Calculated properties

formula  space group  system  functional  result  lab value
Ga₂In₃N₅  R3m  -  r²SCAN  a-axis length 3.391 Å; c lattice constant 41.84 Å  -
CuGaW2O8  C2/c  F substituting for O (next to 1 Cu and 2 W), 1 in 32  r²SCAN  a-axis length 9.219 Å; cell parameter along the b axis 11.36 Å; c lattice constant 4.945 Å; mean dopant-site bond length (CN = 3) 2.163 Å; per-atom volume change ΔV/V0 0.645 %  -
K2MgH4Cr2O10  P-1  Cl substituting for O (site 2 of 5), 1 in 20  HSE  a-axis length 5.831 Å; cell parameter along the b axis 6.590 Å; c lattice constant 7.747 Å; mean shortest interatomic distance from the doping site 2.207 Å; per-atom volume change ΔV/V0 4.952 %  -
Fe₁₃Ge₃  Pm3̄m  germanium-site zinc, 1-in-6 replacement  r²SCAN  a-axis length 5.773 Å; mean dopant-site bond length (CN = 8) 2.510 Å; per-atom volume change ΔV/V0 0.358 %  -
Pb₄S₇Sn₃  C2  -  GGA-PBEsol  a-axis length 7.133 Å; cell parameter along the b axis 28.89 Å; c lattice constant 4.118 Å  -
orthorhombic perovskite lanthanum gallate  -  gallium-site indium, 1-in-8 replacement  HSE  a-axis length 5.570 Å; cell parameter along the b axis 7.847 Å; c lattice constant 5.537 Å; mean dopant-site bond length (CN = 6) 2.114 Å; per-atom volume change ΔV/V0 2.613 %  -
Mo2V2S5Te3  P3m1  I substituting for Te (site 1 of 3), 1 in 9  r2SCAN+rVV10  a-axis length 3.327 Å; c lattice constant 25.66 Å; mean dopant-site bond length (CN = 3) 2.744 Å; per-atom volume change ΔV/V0 -0.171 %  -
BrCl₂INb  Immm  chlorine-site fluorine, 1-in-12 replacement  r2SCAN+D3(BJ)  a-axis length 7.352 Å; cell parameter along the b axis 8.105 Å; c lattice constant 9.639 Å; mean shortest interatomic distance from the doping site 1.871 Å; per-atom volume change ΔV/V0 -0.455 %  -
Ag4TeO4S  P213  Se substituting for S, 1 in 4  r²SCAN  a-axis length 8.778 Å; mean dopant-site bond length (CN = 4) 1.655 Å; per-atom volume change ΔV/V0 1.310 %  -
Cr₂Rh₃  I4/mmm  -  r²SCAN  a-axis length 2.650 Å; c lattice constant 18.27 Å; volumetric mass density 10.68 g/cc; mean NN distance 2.550 Å; minimum distance between any two atoms 2.534 Å  -
SiO2  P6322  Sb substituting for Si, 1 in 12  r²SCAN  a-axis length 5.055 Å; c lattice constant 8.761 Å; mean dopant-site bond length (CN = 4) 1.972 Å; per-atom volume change ΔV/V0 2.547 %  -
wolframite-type magnesium molybdate  -  molybdenum-site gallium, 1-in-4 replacement  r²SCAN  a-axis length 4.649 Å; cell parameter along the b axis 5.723 Å; c lattice constant 4.937 Å; mean dopant-site bond length (CN = 4) 1.945 Å; per-atom volume change ΔV/V0 0.576 %  -
Sb₂SnTi₆  -  film, in (101̄0) orientation,, thickness t ≈ 12 Å (ordered-cell indices)  GGA-PBEsol  a-axis length 3.742 Å; cell parameter along the b axis 7.166 Å; mean NN distance 2.729 Å; vertical distance between the top and bottom atoms 10.57 Å  -
Na4Ca2Ge2ICl11  P1  far pair  HSE  a-axis length 10.21 Å; cell parameter along the b axis 10.22 Å; c lattice constant 10.46 Å; minimum I–I separation 5.790 Å  -
Y3AlC3  Pmma  Ga substituting for Al, 1 in 4  r²SCAN  a-axis length 7.053 Å; cell parameter along the b axis 3.583 Å; c lattice constant 9.934 Å; mean shortest interatomic distance from the doping site 2.051 Å; per-atom volume change ΔV/V0 -0.304 %  -
Zr2TiGeO8  Cmmm  N substituting for O (next to 1 Ge and 2 Zr), 1 in 32  HSE  a-axis length 6.562 Å; cell parameter along the b axis 6.667 Å; c lattice constant 6.211 Å; mean dopant-site bond length (CN = 3) 2.081 Å; per-atom volume change ΔV/V0 0.488 %  -
InAlN2  Pmm2  Si substituting for In (site 1 of 2), 1 in 12  r²SCAN  a-axis length 3.267 Å; cell parameter along the b axis 10.00 Å; c lattice constant 4.616 Å; mean dopant-site bond length (CN = 4) 1.782 Å; per-atom volume change ΔV/V0 -1.653 %  -
CsK₂O₈P₂Sc  P3̄m1  -  r²SCAN  a-axis length 5.509 Å; c lattice constant 7.853 Å  a = 5.484, c = 7.916 Å (293 K, diffraction)
Ta3V2C5  C2/m  Ge substituting for C (next to 3 Ta and 3 V), 1 in 15  r²SCAN  a-axis length 10.35 Å; cell parameter along the b axis 3.137 Å; c lattice constant 7.595 Å; mean dopant-site bond length (CN = 6) 2.436 Å; per-atom volume change ΔV/V0 3.505 %  -
I₄LiNa₃  Cmmm  sodium-site lead (site 2 of 2), 1-in-12 replacement  HSE  a-axis length 9.030 Å; cell parameter along the b axis 13.19 Å; c lattice constant 4.490 Å; mean dopant-site bond length (CN = 6) 3.384 Å; per-atom volume change ΔV/V0 3.268 %  -
Zr2GaB  R-3m  -  r²SCAN  a-axis length 3.471 Å; c lattice constant 20.37 Å; volumetric mass density 6.164 g/cc; mean NN distance 2.524 Å; average distance between B and its 6 nearest neighbours 2.406 Å  -
AlGa₃P₂Sb₂  Cmm2  gallium-site boron (site 2 of 2), 1-in-12 replacement  r²SCAN  a-axis length 8.123 Å; cell parameter along the b axis 8.100 Å; c lattice constant 5.759 Å; mean dopant-site bond length (CN = 4) 2.204 Å; per-atom volume change ΔV/V0 -2.931 %  -
L12 InNi₃  -  nickel-site calcium, 1-in-24 replacement  r²SCAN  a-axis length 3.746 Å; mean dopant-site bond length (CN = 12) 2.786 Å; per-atom volume change ΔV/V0 3.876 %  -
rock salt strontium sulfide  Fm3̄m  -  r²SCAN  a-axis length 6.047 Å; volumetric mass density 3.596 g/cc; mean NN distance 3.023 Å; minimum distance between any two atoms 3.023 Å  a = 6.02 Å (298 K), density = 3.7 g/cm³ (cubic, 288 K)
AsBi₃Sc₄  Cmmm  -  r²SCAN  a-axis length 8.363 Å; cell parameter along the b axis 11.77 Å; c lattice constant 4.139 Å; volumetric mass density 7.190 g/cc; mean NN distance 2.883 Å; average distance between As and its 6 nearest neighbours 2.828 Å  -
Hf₃Se₉TeV₂  P3m1  -  r2SCAN+D3(BJ)  a-axis length 3.666 Å; c lattice constant 30.81 Å  -
As₂Ga₅PSb₂  P1  -  r²SCAN  a-axis length 4.111 Å; cell parameter along the b axis 5.803 Å; c lattice constant 10.86 Å  -
wurtzite-stannite CdCu₂Se₄Si  -  cadmium-site niobium, 1-in-4 replacement  r²SCAN  a-axis length 8.011 Å; cell parameter along the b axis 6.809 Å; c lattice constant 6.554 Å; mean dopant-site bond length (CN = 4) 2.562 Å; per-atom volume change ΔV/V0 -0.299 %  -
Sn2Si3Ge5  Cm  -  r²SCAN  a-axis length 13.52 Å; cell parameter along the b axis 4.072 Å; c lattice constant 9.981 Å  -
AgSi₂SrZn  I4̄m2  -  r²SCAN  a-axis length 4.318 Å; c lattice constant 10.49 Å  -
Mo5CrC6  Imm2  S substituting for C (next to 1 Cr and 5 Mo), 1 in 12  r²SCAN  a-axis length 2.914 Å; cell parameter along the b axis 16.90 Å; c lattice constant 5.043 Å; mean dopant-site bond length (CN = 6) 2.274 Å; per-atom volume change ΔV/V0 3.290 %  -
HHgOF  P212121  S substituting for O, 1 in 8  r2SCAN+D3(BJ)  a-axis length 4.942 Å; cell parameter along the b axis 6.110 Å; c lattice constant 6.959 Å; mean shortest interatomic distance from the doping site 1.759 Å; per-atom volume change ΔV/V0 4.552 %  -